Simulation summary

| Crystal | Space group | Case | Theory | Remark | Calculated energy gap [eV] | measured |
|---|---|---|---|---|---|---|
| tellurium disulfide | C2 | +3.6% biaxial strain in the (100) plane, other dimensions held | GW (G0W0 from r2SCAN) | - | 1.79 | - |
| In2Ga2SbAs3 | C2 | - | DFT (r2SCAN) | - | 0.23 | - |
| CsAgPo | P4/nmm | +3% biaxial strain in the (001) plane, other dimensions held | PBEsol+D3(BJ)-ATM+SOC | - | 0.00 | - |
| AuGaTe2 | I-42d | +3.6% uniaxial strain along [110] | DFT (r2SCAN) | doubtful: the gap is so narrow that the bands may be crossed or inverted | 0.11 | - |
| Mg2ZrPd | P4/mmm | - | DFT (LDA) | - | 0.00 | - |
| PbGaAlSe4 | P4/nbm | - | hybrid DFT (HSE06) | - | 1.83 | - |
| LiLuSTe | P3m1 | - | HISS | - | 2.80 | - |
| Hf2Se3Te | Cm | at 8 GPa | rev-vdW-DF2 | - | 0.00 | - |
| ZrSSe | P3m1 | +3% biaxial strain in the (0001) plane, other dimensions held | HSE06+D3(BJ) | - | 1.59 | ZrSSe (P-3m1): band gap = 1.46 eV (single crystal, n-type, approximate) |
| MgHfPd2 | Fm-3m | +3% biaxial strain in the (111) plane, other dimensions held | hybrid DFT (HSE06) | - | 0.00 | - |
| strontium indate | Pnma | -2% biaxial strain in the (010) plane | hybrid DFT (HSE06) | - | 3.59 | unstrained SrIn2O4 (orthorhombic, Pnma): band gap = 3.67 eV (powder, diffuse reflectance) |
| Ge2STe3 | Cm | +1.6% biaxial strain in the (001) plane, other dimensions held | rVV10 | doubtful: a control may not isolate what it is meant to, or may not be quite as described | 0.00 | - |
| In3Al3Sb5As | P3m1 | - | DFT-PBEsol | - | 0.00 | - |
| CoPtH6 | R-3 | - | hybrid DFT (HSE06) | - | 0.00 | - |
| Ti6O | P-31m | +1% uniaxial strain along [11-20] | DFT-PBEsol | - | 0.00 | - |
| Ga7AlS8 | P3m1 | -1% uniaxial strain along [11-20] | HSE06+D3(BJ) | - | 2.00 | - |
| NaAgCdSiTe4 | I-4 | - | HISS | - | 2.39 | - |
| RbK2TlBr4 | P2/m | on the lattice of RbK2TlCl4 | WC | - | 3.49 | - |
| Ti3Pt | P63/mmc | - | TM | - | 0.00 | Ti3Pt (A15): band gap = 0 eV (a metal, no gap) |
| Cu2Ga2SO3 | Cm | - | DFT-PBEsol | - | 0.00 | - |
| MgCdSTe | P3m1 | - | DFT-PBEsol | - | 0.57 | - |
| B3P2Bi | P3m1 | on the lattice of B3P2Sb | hybrid DFT (HSE06) | - | 0.00 | - |
| IrAl3 | P-3m1 | - | M06-SX | - | 0.00 | - |
| BiSbTe3 | P2/m | at 0.5 GPa | HSE06+D3(BJ) | - | 0.35 | - |